Calculated properties

* LiMoOBrF4 (P1): HSE06 computed least direct gap 1.70 eV
* KBeBAs2 (I-4m2): HSE06 computed least direct gap 0.32 eV
* Cs2HfO3 (Cmcm): r²SCAN computed least direct gap 4.56 eV
* Be2Si9S20 (I-42m): HSE06 computed least direct gap 4.03 eV, density 2.03 g/cm³, energy above competing phases 37 meV/atom
* cubic Dy2O3: HSE06 (remark: 4f levels left out) computed least direct gap 5.50 eV [lab value: band gap = 5.0 eV]
* KSrPb2Hf2TiTaS12 (Pm): HSE06 computed least direct gap 1.18 eV
* Ba4RuH10 (Cmmm): HSE06 computed least direct gap 1.78 eV
* Pb6CdTe7 (R-3): HSE06 computed least direct gap 1.47 eV
* ZnInAl3As4Se (R3m): HSE06 computed least direct gap 1.85 eV, computed band gap with spin-orbit coupling 1.72 eV, density 4.40 g/cm³, energy above competing phases 33 meV/atom
* Cd3Zn5Br16 (C2): HSE06 computed least direct gap 4.09 eV
* Mg2BiI (I-42d): HSE06 computed least direct gap 1.62 eV, computed band gap with spin-orbit coupling 1.14 eV
* spinel Sn3N4: HSE06 computed least direct gap 1.64 eV [lab value: band gap = 1.6 eV (γ, spinel, direct, approximate)]
* InGa3N4 (Cm): r²SCAN computed least direct gap 1.39 eV [lab value: InGa3N4 (alloy, P63mc): band gap = 2.55 eV (film, 105 nm, 295 K, optical transmission)]
* K2LiAsO4 (Pbca): HSE06 computed least direct gap 5.45 eV
* Mg2CdO3 (P-3m1): HSE06 computed least direct gap 3.83 eV
* Li2HfTaIrPtGa2 (R3m): HSE06 computed least direct gap 2.10 eV, computed band gap with spin-orbit coupling 1.77 eV, density 12.62 g/cm³, energy above competing phases 13 meV/atom
* ZnGaON (P3m1): HSE06 computed least direct gap 2.36 eV, density 5.89 g/cm³
* Mg13Se7S6 (R-3): PBEsol computed least direct gap 2.27 eV
* Mg2Hg2Te3I2 (I-4m2): HSE06 computed least direct gap 1.55 eV
* TlAlO3 (Pnma): HSE06 computed least direct gap 2.06 eV
* ZrOsTe (F-43m): r²SCAN computed least direct gap 0.61 eV
* HfTa2O7 (Pnna): HSE06 computed least direct gap 4.51 eV, computed band gap with spin-orbit coupling 4.51 eV
* stannite-type Cu2ZnSiTe4: HSE06 computed least direct gap 1.16 eV [lab value: band gap = 1.47 eV (stannite, 300 K, direct)]
* Na2Si2S5 (Pbcn): HSE06 computed least direct gap 4.34 eV, density 1.81 g/cm³, energy above competing phases 32 meV/atom [lab value: Na2Si2S5 (orthorhombic): density = 2.09 g/cm³ (experimental density)]